compound, space group, system, functional, remark, result, experiment
Pt2Li, Fd-3m, -, HSE06, -, DOS near E_F (about ±0.2 eV) 0.264 states/eV per atom, -
Mg₄Pt₃Zn, "P4/mmm, no. 123", -, r2SCAN-L, -, DOS near E_F (about ±0.2 eV) 0.283 states/eV per atom, -
Pt2ZrS3Te3, P3m1, -, rev-vdW-DF2, -, DOS near E_F (about ±0.2 eV) 0.495 states/eV per atom, -
Pt₃Se, "Cmcm, no. 63", -, v2-sregTM, -, DOS near E_F (about ±0.2 eV) 0.695 states/eV per atom, -
TaMo₅W₃, "Imm2, no. 44", -, GGA-PBEsol, -, DOS near E_F (about ±0.2 eV) 0.458 states/eV per atom, -
Nb4Mo3Ru, Pmmm, -, GGA-PBEsol, -, DOS near E_F (about ±0.2 eV) 0.586 states/eV per atom, -
Sr2Pd3AuBi4, P-4m2, -, HSE06, -, DOS near E_F (about ±0.2 eV) 0.380 states/eV per atom, -
MnFe3PtNi3, Cm, +1.2% shear strain between [010] and [001], GGA-PBEsol, not the ground state, DOS near E_F (about ±0.2 eV) 1.267 states/eV per atom; spin polarization ratio near the Fermi energy 0.74 %; largest local spin magnetic moment μ_spin 2.519 Bohr magnetons; strain energy 0.506 meV atom⁻¹; τ 1.181 GPa, -
L12 Fe₃Pt, -, -, r²SCAN, -, DOS near E_F (about ±0.2 eV) 0.974 states/eV per atom; mean Fermi velocity ⟨v_F⟩ 3.073 10⁵ m/s; spin polarization ratio near the Fermi energy -68.46 %; largest local spin magnetic moment μ_spin 2.996 Bohr magnetons, ordered moment = 2.7 μB (for Fe)
Fe₅Pt₄Co, "P4/mmm, no. 123", -, PBEsol+SOC, -, DOS near E_F (about ±0.2 eV) 0.786 states/eV per atom; largest local spin magnetic moment μ_spin 2.967 Bohr magnetons; largest single-atom μ_orb (magnitude) 0.077 Bohr magnetons, -
VW₃, "Immm, no. 71", "under biaxial strain of -2.4% in the (010) plane, other dimensions fixed", MS-B86bl, -, DOS near E_F (about ±0.2 eV) 0.387 states/eV per atom; mean Fermi velocity ⟨v_F⟩ 7.518 10⁵ m/s, -
SeTe, "C2/m, no. 12", -, r2SCAN-L, -, DOS near E_F (about ±0.2 eV) 0.332 states/eV per atom, -
Ni₂AuIn₂, "P3m1, no. 156", -, GGA-PBEsol, -, DOS near E_F (about ±0.2 eV) 0.519 states/eV per atom; Voigt–Reuss–Hill shear modulus 43.59 GPa; modulus of elasticity (Hill average) 117.5 GPa; single-crystal elastic constant C11 185.9 GPa; single-crystal elastic constant C12 113.1 GPa; single-crystal elastic constant C13 73.93 GPa, -
Zr₄CN, "Cmmm, no. 65", -, HSE06, -, DOS near E_F (about ±0.2 eV) 0.375 states/eV per atom, -
NaRuBiSbO6, R3, -, r²SCAN, -, DOS near E_F (about ±0.2 eV) 0.431 states/eV per atom; spin polarization ratio near the Fermi energy -100 %; largest local spin magnetic moment μ_spin 0.819 Bohr magnetons, -
Ca₂AgGe₂, "C2/m, no. 12", in the Ca₂CuGe₂ lattice, GGA-PBEsol, -, DOS near E_F (about ±0.2 eV) 0.302 states/eV per atom, -
CaTaN₂, "I4₁/amd, no. 141", -, LDA, -, DOS near E_F (about ±0.2 eV) 0.308 states/eV per atom, -
HfZr4Zn5, P4/mmm, -1.6% uniaxial strain along [100], GGA-PBEsol, -, DOS near E_F (about ±0.2 eV) 0.275 states/eV per atom; strain energy 1.135 meV atom⁻¹; uniaxial stress σ (positive in tension) -1.271 GPa, -
Zr₃MoCN₃, "P4/mmm, no. 123", -, r²SCAN, -, DOS near E_F (about ±0.2 eV) 0.465 states/eV per atom, -
full-Heusler FeCo₂Ge, -, -, PBEsol+SOC, -, DOS near E_F (about ±0.2 eV) 1.140 states/eV per atom; largest local spin magnetic moment μ_spin 2.762 Bohr magnetons; largest single-atom μ_orb (magnitude) 0.071 Bohr magnetons, -
Fe₂Ga, "P3̄m1, no. 164", -, LDA+SOC, -, DOS near E_F (about ±0.2 eV) 0.635 states/eV per atom; largest local spin magnetic moment μ_spin 2.183 Bohr magnetons; largest single-atom μ_orb (magnitude) 0.053 Bohr magnetons, -
FePd₆Ir, "P4/mmm, no. 123", -, OFR2, -, DOS near E_F (about ±0.2 eV) 1.229 states/eV per atom; spin polarization ratio near the Fermi energy -5.39 %; largest local spin magnetic moment μ_spin 3.292 Bohr magnetons, -
TaFeNi₂, "Amm2, no. 38", -, GGA-PBEsol, -, DOS near E_F (about ±0.2 eV) 0.715 states/eV per atom; spin polarization ratio near the Fermi energy -51.90 %; largest local spin magnetic moment μ_spin 0.886 Bohr magnetons, -
Nb2Ni7, C2/m, +4.5% shear strain between [100] and [010], GGA-PBEsol, -, DOS near E_F (about ±0.2 eV) 0.766 states/eV per atom; strain energy 8.814 meV atom⁻¹; τ 5.320 GPa, -
Y₂RuNiGe₄, "Amm2, no. 38", -, LDA, -, DOS near E_F (about ±0.2 eV) 0.527 states/eV per atom, -
VBAsO, "P4/nmm, no. 129", -, TM, -, DOS near E_F (about ±0.2 eV) 0.359 states/eV per atom; spin polarization ratio near the Fermi energy 73.96 %; largest local spin magnetic moment μ_spin 2.260 Bohr magnetons, -
Ni₅Mn₃, "I4/mmm, no. 139", -, PBEsol+SOC, -, DOS near E_F (about ±0.2 eV) 0.998 states/eV per atom; largest local spin magnetic moment μ_spin 3.413 Bohr magnetons; largest single-atom μ_orb (magnitude) 0.039 Bohr magnetons, -
TiFe₂Al, "P4/mmm, no. 123", "under biaxial strain of -2.25% in the (100) plane, other dimensions fixed", GGA-PBEsol, -, DOS near E_F (about ±0.2 eV) 1.119 states/eV per atom; mean Fermi velocity ⟨v_F⟩ 2.052 10⁵ m/s; spin polarization ratio near the Fermi energy -34.30 %; largest local spin magnetic moment μ_spin 0.262 Bohr magnetons; strain energy 18.68 meV atom⁻¹; half-trace of the in-plane stress tensor (compression negative) -11.69 GPa, -
TaRuGe, P-6m2, -, revTPSS, -, DOS near E_F (about ±0.2 eV) 0.478 states/eV per atom; mean Fermi velocity ⟨v_F⟩ 6.062 10⁵ m/s, -
In4NAs3, Pmm2, "+1.5% biaxial strain in the (001) plane, other dimensions held", r²SCAN, -, DOS near E_F (about ±0.2 eV) 0.029 states/eV per atom; strain energy 4.737 meV atom⁻¹; half-trace of the in-plane stress tensor (compression negative) 2.112 GPa, -
MnIn₂, "P4/mmm, no. 123", -, r²SCAN, -, DOS near E_F (about ±0.2 eV) 0.533 states/eV per atom; mean Fermi velocity ⟨v_F⟩ 6.654 10⁵ m/s; spin polarization ratio near the Fermi energy -20.61 %; Voigt–Reuss–Hill shear modulus 31.73 GPa; modulus of elasticity (Hill average) 78.22 GPa; single-crystal elastic constant C11 100.6 GPa, -
In₄GeS₃, "I4/mmm, no. 139", 2 GPa, HSE06, -, DOS near E_F (about ±0.2 eV) 0.220 states/eV per atom, -